Task: estimate the PET-OMat-S (machine-learned potential) result for the (1 1 0) CoVSi surface in F-43m, #216 (5.7 Å film).
Answer: surface energy γ 2.51 J/m2

Task: estimate the PBE+D3(BJ) result for a 2D sheet of Sn2HfSSe5 in Cm, #8 (2 layers).
Answer: energy of cleavage 0.37 J/m2

Task: estimate the PBE result for Al2W3Ti3C4 in P-3m1, #164.
Answer: ΔEf -0.38 eV per atom

Task: estimate the r²SCAN result for Bi2Cs3AsF18 in P-3, #147.
Answer: CBM effective mass 1.75 m_0

Q: What does PBE give for the (11-20) InCuSSe surface in P3m1, #156 (4.0 Å film)?
A: The computed VBM–CBM gap is 1.08 eV.
In experiments on bulk InCuSSe (I-42d), the band gap is 1.25 eV (powder, diffuse reflectance).

Task: estimate the WC result for Sb substituting for Sn (8-fold site) in Co3Sn2S2 in R-3m (25% Sb) (remark: doubtful: the moment doesn't fit the electron count, so bands are partly filled on this k-mesh).
Answer: M_tot per cell 2.701 μB and largest local spin magnetic moment μ_spin 0.528 μB

Q: What does rigid-ion Morse (force field) give for Fe2O3 in R-3c, #167?
A: The mean atomic volume is 9.5 Å3/atom.
As measured, Fe2O3 (C2/c) has a volume of 10.07 Å³/atom (293 K, diffraction).

Q: What does LDA give for neutral sulfur on the tin site (S(Sn)) in SnTiS4 in P-3m1, #164 (under -1.2% of biaxial strain in the (0001) plane, 24-atom cell, from the pure elements) (remark: doubtful: it includes the strain energy of another functional's geometry)?
A: The defect formation energy is 1.88 eV.

Q: What does PBEsol give for TiAl2 in P21/m?
A: The lattice parameter a is 3.934 Å, the unit cell dimension b is 3.758 Å, the c-axis length is 6.718 Å, the density ρ is 3.561 g/cm3, the mean nearest-neighbour (NN) spacing is 2.721 Å and the mean bond length at the Al site for 8-fold coordination is 2.779 Å.
Experimentally, TiAl2 (I41/amd) has a density of 3.512 g/cm³ (X-ray density).

Q: What does PBE give for the (10-10) surface of MoC in P63/mmc (7.5 Å film)?
A: The electron work function is 4.53 eV.
Measurements on MoC (phase not stated) find a work function of 3.8 eV.

Q: What does PBEsol give for SnIn in I-4m2, #119?
A: The mean atomic volume is 26.5 Å3/atom.

Q: What does SevenNet-0 (machine-learned potential) give for ZrHfBa2SO5 in Imma, #74?
A: The speed of sound (shear waves, polycrystal) is 3.351 km s⁻¹ and the Debye temperature derived from elastic moduli is 434.3 K.

Q: What does PBE give for Cd6Mg2S3Se5 in Cm, #8?
A: The mean atomic volume is 27.6 Å3/atom.

Q: What does PBE give for In4AlP3As2 in R3m (remark: doubtful: the gap is so narrow that the bands may be inverted)?
A: The harmonic mean of the directional hole effective masses is 0.085 m_0.

Q: What does PBEsol give for Sb substituting for P in a sheet of P (5.56% Sb) (remark: doubtful)?
A: The ionization potential (IP) is 6.00 eV.

Q: What does LDA give for the (0 1 0) Ti2SiGe surface in P2_1/m, #11 (9.1 Å film)?
A: The electron work function is 4.05 eV.

Task: estimate the AM05 result for NaRb3F4 in Pm-3m, #221 (remark: doubtful: the cell and its end members may not have kept one structure).
Answer: mixing energy relative to NaF and RbF in the Fm-3m structure 77.25 meV per atom

Task: estimate the PBE result for the (0 1 0) brookite TiO2 surface (13.9 Å film).
Answer: surface energy γ 0.82 J/m2
In experiments on TiO2 (brookite, Pbca), the mean surface energy is 1 J/m² (calorimetry).

Q: What does r²SCAN give for the (101) surface of Th2Ag in I4/mcm (9.1 Å film)?
A: The surface energy γ is 1.26 J/m2.

Q: What does r2SCAN+D3(BJ) give for a 2D sheet of Sn3GeSe8 in P-3m1, #164 (1 layer)?
A: The ionization potential (IP) is 6.17 eV.

Q: What does SCAN give for InAlSc3YN6 in Pmm2, #25 (remark: doubtful: it includes the strain energy of another functional's geometry)?
A: The mixing energy relative to YSc3In2N6 and YSc3Al2N6 in the Pmm2 structure is 40.62 meV per atom.

Task: estimate the PBE result for the (1 0 0) TiSiO4 surface in Cmmm, #65 (12.6 Å film).
Answer: ionization potential (IP) 7.56 eV

Task: estimate the PBEsol result for the (11-20) MAX-phase GaTa2C surface (7.7 Å film).
Answer: mean nearest-neighbour (NN) spacing 2.273 Å, height difference between the highest and lowest nuclei in the film 6.234 Å and minimum nearest-neighbour distance 2.058 Å

Task: estimate the optB86b-vdW result for the (0 0 1) PdRuSi2 surface in P2_1, #4 (4.7 Å film) (remark: doubtful: it includes the strain energy of another functional's geometry).
Answer: surface energy γ 1.48 J/m2

Q: What does PBE give for the (1 0 0) ZnCd2S3 surface in C2, #5 (18.0 Å film)?
A: The electron affinity (EA) is 4.13 eV.

Task: estimate the PET-OMat-S (machine-learned potential) result for Zn substituting for Al (5-fold site) in Al2O3 in R3m (1 in 14).
Answer: substitution energy 5.98 eV

Task: estimate the PBEsol result for the (1 1 0) chalcopyrite GaCuSe2 surface in I-42d, #122 (4.0 Å film).
Answer: mean nearest-neighbour (NN) spacing 2.349 Å, height difference between the highest and lowest nuclei in the film 2.812 Å and minimum nearest-neighbour distance 2.321 Å

Task: estimate the PBEsol result for Al substituting for Cd in CdSnAs2 in R-3m (1 in 7).
Answer: electronic density of states near the Fermi level (within about 0.4 eV) 0.487 states/eV per atom

Q: What does PBE give for a neutral vacant tungsten site (Va(W)) in a sheet of WTe2 (36-atom cell, W-rich)?
A: The defect formation energy is 2.09 eV.

Task: estimate the PBE result for AlIn2N3 in Cm, #8.
Answer: lattice parameter a 12.64 Å, unit cell dimension b 3.403 Å, c-axis length 8.099 Å, density ρ 5.888 g/cm3, mean nearest-neighbour (NN) spacing 2.017 Å and ∠(a, c) of the conventional cell 104.8 °

Task: estimate the PBEsol+D3 result for the (11-20) alpha-AlLiO2 surface in R-3m, #166 (12.7 Å film).
Answer: computed VBM–CBM gap 3.61 eV

Q: What does AM05 give for scandium replacing titanium (Sc(Ti)) (next to 10 Pd and 4 Ti) in Pd5Ti3 in P4/mmm, #123 (1 in 12) (remark: doubtful: it includes the strain energy of another functional's geometry)?
A: The substitution energy is -0.32 eV.